First-principles data

α-PbSnF4 (P4/nmm) | r2SCAN+rVV10 | volume 15.6 Å³ per atom
B2 TiRu (Pm-3m) | r2SCAN meta-GGA | volume 14.5 Å³ per atom [experimental value: volume = 14.42 Å³/atom (diffraction)]